Calculated properties

1. B₇C₁₀N₃ (P-4m2): r2SCAN density 3.24 g/cm³, energy above competing phases 232 meV/atom, cohesive energy 6.91 eV/atom, states at Fermi level 0.10 per eV per atom
2. LiBO₂ (P2₁/c): r2SCAN shear modulus 36.7 GPa, Young's modulus 92 GPa
3. scrutinyite-type SnO₂: r2SCAN volume 11.9 Å³/atom; vs experimental value: SnO2 (P42/mnm): volume 11.92 Å³/atom (diffraction)
4. Ca2Co3Fe2O10 (P1): r2SCAN volume 11.2 Å³/atom
5. CaReO3 (Pnma): r2SCAN density 7.79 g/cm³, cohesive energy 5.94 eV/atom
6. NiMnS2 (Pmc21): r2SCAN largest atomic moment 4.03 μB, magnetisation 0.46 T, lead of parallel spins over the best other order 39 meV per magnetic atom
7. SnLa₂I₂ (R-3m): HSE06 computed least direct gap 0.67 eV
8. Na2MgSiS4 (Pc): r²SCAN+rVV10 volume 21.5 Å³/atom
9. SnPtHo (P-62m): PBE density 12.18 g/cm³, energy above competing phases -127 meV/atom, states at Fermi level 0.33 per eV per atom
10. Na₂KRb₃P₂ (P-4m2): HSE06 computed band gap 1.53 eV
11. V₂ZnO₆ (I4₁22), spin polarization neglected: r²SCAN+U computed least direct gap 3.44 eV; vs experimental value: V2ZnO6 (C2/m): smallest direct gap 2.6 eV (powder, diffuse reflectance)
12. gamma-Be₂BO₃F: evGW0 from r²SCAN least direct gap by evGW0 10.50 eV